Simulation summary

WS<sub>2</sub> (P6<sub>3</sub>/mmc, #194), on the lattice of WSe2 | HSE06@PBE | calculated direct band gap 1.817 eV; vs experiment: unstrained WS2 (P63/mmc): smallest direct gap = 1.97 eV (spectroscopic ellipsometry)
Cs<sub>3</sub>Cu<sub>2</sub>FeF<sub>9</sub> (P4/mmm, #123) | PBE+U | net magnetic moment μ 0.4 μB per atom
SbB<sub>2</sub>As<sub>3</sub> (P-3m1, #164) | PBE+D3(BJ) | DOS within ~0.4 eV of E<sub>F</sub> 0.311 states/eV per atom
AlB<sub>3</sub>N<sub>4</sub> (Imm2, #44), at 1 GPa | GFN1-xTB (tight binding) | volume per atom 11 A^3/atom
rutile FeF2 (P42/mnm) | DFT-PBEsol | volume per atom 12 A^3/atom; vs experiment: volume = 12.17 Å³/atom (diffraction)
ZrHf<sub>2</sub>SSe<sub>5</sub> (P3m1, #156), +1% uniaxial strain along [0001] | optB86b-vdW | calculated direct band gap 1.082 eV
aktashite (Cu<sub>6</sub>Hg<sub>3</sub>As<sub>4</sub>S<sub>12</sub>), -3% uniaxial strain along [0001] | r2SCAN+D3(BJ) | hole conductivity effective mass (directional harmonic mean) 0.305 m₀ | E<sub>strain</sub> 4.938 meV/atom | uniaxial stress σ (positive in tension) -2.608 GPa
NbW<sub>2</sub>Mo<sub>3</sub>C<sub>6</sub> (P3m1, #156), +4.5% uniaxial strain along [11-20] | revTPSS | DOS within ~0.4 eV of E<sub>F</sub> 0.288 states/eV per atom
Bi<sub>2</sub>Ru<sub>2</sub>O<sub>7</sub> (Fd-3m, #227), -0.5% biaxial strain in the (110) plane | DFT (LDA) | E<sub>strain</sub> 0.794 meV/atom | half-trace of the in-plane stress tensor (compression negative) -1.937 GPa
MgInAlO<sub>4</sub> (R3m, #160), at 1.5 GPa | DFT-PBEsol | volume per atom 11 A^3/atom
La<sub>2</sub>RuAlO<sub>6</sub> (P4/mmm, #123) | SevenNet-l3i5 (machine-learned potential) | K<sub>0</sub> 190 GPa
SrMn<sub>2</sub>O<sub>4</sub> (C2/c, #15), +1.5% uniaxial strain along [100] | DFT-PBE | net magnetic moment μ 0.0 μB per atom
ordered InAl<sub>0.5</sub>Ga<sub>0.5</sub>O<sub>3</sub> (R3, #146) | DFT-PBEsol | lattice parameter a 5.236 angstrom | lattice constant c 13.76 angstrom | crystallographic density D<sub>x</sub> 6.440 g/cm3 | average nearest-neighbour interatomic distance 1.977 angstrom
cubic CsPbF<sub>3</sub> (Pm-3m, #221), +1.5% biaxial strain in the (001) plane, other dimensions held | rSCAN | calculated band-gap energy 3.4 eV
ordered Na<sub>0.5</sub>Li<sub>0.5</sub>AlO<sub>2</sub> (C2/m, #12), +3.6% shear strain between [001] and [010] | DFT-PBEsol | average nearest-neighbour interatomic distance 1.974 angstrom | minimum first-shell coordination distance d<sub>min</sub> of Al 1.885 angstrom | maximum first-shell Al–neighbour separation r<sub>max</sub> 1.986 angstrom
SrHfCu<sub>10</sub> (P6/mmm, #191), -0.75% biaxial strain in the (10-10) plane | DFT-PBEsol (remark: doubtful) | half-trace of the in-plane stress tensor (compression negative) -1.562 GPa